B1 KF: theory against experiment

Lattice constant a. Calculations give 5.46 Å with BLYP, 5.369 Å with HSE, 5.316 Å with r²SCAN, 5.276 Å with LAK, 5.493 Å with BEEF-vdW, 5.297 Å with r2SCAN0, 5.331 Å with MS2, 5.285 Å with SCAN, 5.373 Å with AM05, 5.284 Å with HSEsol, 5.3 Å with GGA-PBEsol, 5.415 Å with GGA-PBE, 5.365 Å with PBE0 and 5.156 Å with LDA. Measurements give 5.328 Å (rocksalt).

Thermal expansion at 300 K. Calculations give 32.62 10⁻⁶/K with GGA-PBEsol, 36.23 10⁻⁶/K with GGA-PBE, 31 10⁻⁶/K with r2SCAN, quasi-harmonic to first order, 25.66 10⁻⁶/K with LDA and 38.18 10⁻⁶/K with PET-OMAD-S (machine-learned potential). Experiment gives 31.7 10⁻⁶/K (295 K, compiled room-temperature measurements) and 31.4 10⁻⁶/K (cubic).

Density. Calculations give 2.583 g/cm³ with GGA-PBEsol, 2.62 g/cm³ with r2SCAN+U+rVV10, 2.57 g/cm³ with r²SCAN, 2.62 g/cm³ with r2SCAN+rVV10, 2.422 g/cm³ with GGA-PBE, 2.815 g/cm³ with LDA, 2.6 g/cm³ with r2SCAN0, 2.49 g/cm³ with HSE and 2.57 g/cm³ with r2SCAN+U. Experiment gives 2.48 g/cm³ (cubic, 298 K).

C11. Calculations give 54.9 GPa with BEEF-vdW, 72.67 GPa with GGA-PBEsol, 79.8 GPa with r2SCAN+D4, 60.48 GPa with GGA-PBE, 65.5 GPa with PBE0, 75.9 GPa with optB86b-vdW, 74.1 GPa with HSEsol, 85.6 GPa with r2SCAN+rVV10, 44.4 GPa with revPBE, 65.5 GPa with HSE, 79.6 GPa with optB88-vdW, 97.84 GPa with LDA, 73.6 GPa with rev-vdW-DF2 and 77.4 GPa with r²SCAN. Experiment gives 64.8 GPa (single crystal, 300 K), 64.9 GPa (cubic, single crystal, 295 K), 67.06 GPa (single crystal, 240 K) and 65 GPa (cubic, single crystal, 298 K).

Young's modulus. Calculations give 45.3 GPa with B3LYP, 46.5 GPa with r²SCAN, 45 GPa with HSE, 47.7 GPa with vdW-DF3-opt2, 44.9 GPa with PBE0, 48.1 GPa with r2SCAN0, 49.7 GPa with HSE06+D3, 48.5 GPa with rVV10, 46.21 GPa with MACE-MPA-0+D3(BJ) (machine-learned potential), 46.82 GPa with GGA-PBEsol, 46.4 GPa with MS2, 47.1 GPa with SCAN, 54.87 GPa with LDA and 41.9 GPa with BLYP. Measurements give 41 GPa and 42.58 GPa (NaCl structure, polycrystal, 298 K, Voigt-Reuss-Hill average of single-crystal constants, from single-crystal elastic constants).

Melting point. Calculations give 1046 K with r²SCAN. Measurements give 1131 K (CRC Handbook value).